Computed values

1. Ba₂ZrNbO₆ (Fm3̄m), external pressure of 2 GPa: TM volume 14 Å3/atom
2. 1T-GeS₂ (P3̄m1): PET-MAD-S 1.6+D3(BJ) (machine-learned potential) volume 20 Å3/atom; vs experiment: GeS2 (I-42d): volume = 22.88 Å³/atom (diffraction)
3. ordered Sn₀.₅Ge₀.₅ (P6₃mc), under uniaxial strain of -1% in the [0001] direction: GFN1-xTB (tight binding) volume 28 Å3/atom
4. MgZn₅S₃Se₃ (P3m1): DFT-PBEsol volume 21 Å3/atom
5. RhClIBr (C2): SCAN+rVV10 volume 27 Å3/atom
6. Si2Ge3C (Imm2), at 5 GPa: DFT (LDA) volume 16 Å3/atom
7. ScYO₂ (R3̄m): DFT (LDA) volume 15 Å3/atom
8. ZrPd2Si2 (I4/mmm): PET-OMAD-S (machine-learned potential) volume 15 Å3/atom
9. CaAu2As2 (I4/mmm): MACE-MPA-0 (machine-learned potential) (remark: doubtful: it relaxed to a cell whose proportions differ from the given one's by over 8%) volume 22 Å3/atom
10. Bi2Te3-type In₂Te₃, under uniaxial strain of +2.4% in the [0001] direction: r2SCAN+D3(BJ) volume 31 Å3/atom; vs experiment: unstrained In2Te3 (F-43m): volume = 35.18 Å³/atom (diffraction)
11. TlBiS₂ (R3̄m), external pressure of 2 GPa: rev-vdW-DF2 volume 26 Å3/atom; vs experiment: TlBiS2 (R-3m) at ambient pressure: volume = 26.59 Å³/atom (295 K, diffraction)
12. Ti₃Mg₂ (R3̄m): r2SCAN+D3(BJ) volume 18 Å3/atom